First-principles data

* LiO2Cl (P42/ncm), sheet, 3 layers: HSE06+D3 computed bandgap energy 4.56 eV
* Ga₂SeTe₂ (Cc, monoclinic): HISS computed bandgap energy 2.33 eV; vs measured: Ga2SeTe2 (defect zincblende with ordered vacancy planes, F-43m): band gap = 1.22 eV (optical transmission and reflectance)